Task: estimate the DFT-PBEsol result for Ta2Nb2VN5 (C2/m).
Answer: heat of formation -1.16 eV/atom

Task: estimate the DFT-PBE result for CO2 (P42/mnm, no. 136) (remark: doubtful: it includes the strain energy of another functional's geometry).
Answer: heat of formation 0.16 eV/atom

Q: What does DFT-PBEsol give for O8TiZr3 (Amm2, no. 38) (remark: doubtful: it includes the strain energy of another functional's geometry)?
A: The heat of formation is -3.36 eV/atom.

Task: estimate the DFT-PBE result for As2B2In2PSb (C2, no. 5).
Answer: heat of formation 0.07 eV/atom

Q: What does PBE+U give for FeO7P2Rb2 (P-421m, no. 113)?
A: The heat of formation is -2.56 eV/atom.

Task: estimate the DFT-PBE result for MoS5V (I4mm, no. 107).
Answer: heat of formation -0.24 eV/atom

Task: estimate the PET-OMAD-S (machine-learned potential) result for Sn3PtS8 (R-3m).
Answer: heat of formation -0.44 eV/atom

Q: What does PBE+D3(BJ) give for Hf2S3Se (P-3m1, no. 164)?
A: The heat of formation is -1.61 eV/atom.

Task: estimate the DFT (LDA) result for Mg3O4Zn (Cmmm, no. 65) (remark: doubtful: it includes the strain energy of another functional's geometry).
Answer: heat of formation -2.69 eV/atom

Q: What does DFT-PBE give for AgNi (Cmmm, no. 65)?
A: The heat of formation is 0.35 eV/atom.

Task: estimate the revPBE result for cubic HfO2 (Fm-3m, no. 225) (remark: doubtful: it includes the strain energy of another functional's geometry).
Answer: heat of formation -3.22 eV/atom
In experiments on HfO2 (phase not stated), the formation enthalpy is -3.919 eV/atom (298 K).

Q: What does DFT-PBEsol give for CoPdPtZn (Pmm2, no. 25) (remark: doubtful: it includes the strain energy of another functional's geometry)?
A: The heat of formation is -0.21 eV/atom.

Q: What does AM05 give for marcasite-type RuSb2 (Pnnm)?
A: The heat of formation is -0.26 eV/atom.
Measurements on it find a formation enthalpy of -50.39 kJ/mol (powder, high-temperature direct synthesis calorimetry).

Q: What does rev-vdW-DF2 give for Si4C3Ge (Pmm2)?
A: The heat of formation is 0.30 eV/atom.

Task: estimate the DFT-PBE result for NbTe4W (P-6m2, no. 187) (remark: doubtful: it includes the strain energy of another functional's geometry).
Answer: heat of formation -0.24 eV/atom

Q: What does revPBE give for a two-dimensional (2D) nanosheet of S4VZr (remark: doubtful: it includes the strain energy of another functional's geometry)?
A: The heat of formation is -1.08 eV/atom.

Q: What does DFT (r2SCAN) give for AlGaO3 (R3m, no. 160) (remark: doubtful: it includes the strain energy of another functional's geometry)?
A: The heat of formation is -2.64 eV/atom.

Q: What does MACE-MPA-0 (machine-learned potential) give for tetragonal OPt (remark: doubtful: it relaxed to a cell whose proportions differ from the given one's by over 8%)?
A: The heat of formation is -0.39 eV/atom.
In the lab, OPt (P42/mmc) shows a formation enthalpy of -71.2 kJ/mol (298 K).

Task: estimate the PBE+U result for Bi4GdZr (Pnnm, no. 58).
Answer: heat of formation -0.41 eV/atom

Task: estimate the TPSS result for CrO6Re (P4mm, no. 99) (remark: doubtful: it includes the strain energy of another functional's geometry).
Answer: heat of formation -1.42 eV/atom

Q: What does WC give for Bi2SbSe3 (P-3m1) (remark: doubtful: it includes the strain energy of another functional's geometry)?
A: The heat of formation is -0.15 eV/atom.

Task: estimate the DFT-PBE result for Cu7Ni (Cmmm, no. 65).
Answer: heat of formation 0.01 eV/atom

Task: estimate the PBE+D3(BJ) result for Ge4SiSn3 (P3m1, no. 156).
Answer: heat of formation 0.09 eV/atom

Q: What does DFT-PBE give for YSi2NbO8 (I-4m2) (remark: doubtful: it includes the strain energy of another functional's geometry)?
A: The heat of formation is -2.91 eV/atom.